Compound	Symmetry	System	measured	Method	Remark	Cell volume per atom [Å^3/atom]
ordered HgS0.4Se0.6	I-4m2	-	-	r²SCAN	-	28.1
chromium tetraboride	Immm	under biaxial strain of +1.6% in the (001) plane	unstrained CrB4 (Immm): volume 7.48 Å³/atom (293 K, diffraction)	vdW-DF3-opt1	-	7.6
In3AlO4Cl4	Fmm2	-	-	LDA	-	17.6
Ag4La	I4/mmm	-	-	r²SCAN	-	21.9
MoHfTaP3	R3	-	-	r²SCAN+SOC	-	16.0
AgHf2	I4/mmm	-	-	r²SCAN	-	20.5
Rh2Ti	Cmmm	under biaxial strain of +1% in the (001) plane	-	HSE	-	14.2
PrScSi	I4/mmm	-	-	GGA-PBEsol	-	23.0
Zn2Mg2Se3S	Pc	-	-	PET-OMat-S+D3(BJ) (machine-learned potential)	-	23.4
Sr3CaCl8	Pm-3m	-	-	PET-OMat-S (machine-learned potential)	-	28.2
stannite SnHgCu2Se4	-	-	volume 24.25 Å³/atom (diffraction)	r²SCAN	-	24.7
rock-salt ZrC	Fm-3m	-	volume 12.98 Å³/atom (298 K, diffraction)	AM05	-	12.7
KRbI2O6	Pm	-	-	r²SCAN	-	18.2
Cd3MgS3Se	Pm	-	-	LDA	-	24.4
Ba2CN2BrI	Cm	at 1.5 GPa	-	MACE-MPA-0+D3(BJ) (machine-learned potential)	doubtful: it relaxed to a cell whose proportions differ from the given one's by over 8%	27.2
TiRhCoNi	Pmmm	-	-	GGA-PBEsol	-	12.1